compound; space group; functional; bulk modulus [GPa]; lab value
hexagonal zirconium tantalum boride (ZrTaB₄); #191; r2SCAN; 278; -
monoclinic ZnCu₂GeTe₂S₂; #5; r2SCAN+rVV10; 70; -
KNbSe3; P21/c; r2SCAN+rVV10; 18; -
monoclinic sodium copper iron oxide (Na₂CuFeO₄); #10; r2SCAN+U; 98; -
tetragonal Mn-Co-Al compound MnCoAl₅; #123; r2SCAN; 109; -
tetragonal Ni-Ir compound NiIr₃; #139; r2SCAN+rVV10; 341; -
tetragonal copper beryllium tin sulfide (Cu₂BeSnS₄); #121; r2SCAN+rVV10; 86; -
monoclinic ordered As₂Te₁.₅S₁.₅; #11; r2SCAN+rVV10; 25; -
monoclinic SnCdAg₂Se₃S; #8; r2SCAN+rVV10; 53; -
SrC4H4O6·H2O; P21; r2SCAN+rVV10; 28; -
rhombohedral SiTe; #160; r2SCAN+rVV10; 43; -
hexagonal BiPO₄; #152; r2SCAN+rVV10; 69; BiPO4 (monazite-type monoclinic (phase II), P21/c): bulk modulus 101 GPa (300 K, high-pressure powder XRD)
monoclinic strontium lutetium protactinium oxide (Sr₂LuPaO₆); #14; r2SCAN; 133; -
NaSn3Te4; Cmmm; r2SCAN+rVV10; 42; -
tetragonal Hg₂GeSiAs₄; #82; PBEsol; 64; -
orthorhombic niobium arsenide (Nb₄As₃); #63; r2SCAN+rVV10; 177; -
Hg3Bi4Sb2; P-1; r2SCAN+rVV10; 26; -
tetragonal Ca-Mg-Zn compound CaMg₄Zn₂; #136; r2SCAN; 42; -
tetragonal aluminum tin telluride (Al₂SnTe); #122; r2SCAN; 47; -
Mg3Zn2Ga3; Cmcm; r2SCAN; 62; -
Zr2Pd3Cu; P4mm; r2SCAN; 158; -
NdNiSiN; P4/nmm; PBEsol; 158; -
orthorhombic Sc₅Sb₄Se; #71; r2SCAN; 73; -
cubic indium selenide (In₃Se₄); #227; r2SCAN; 52; -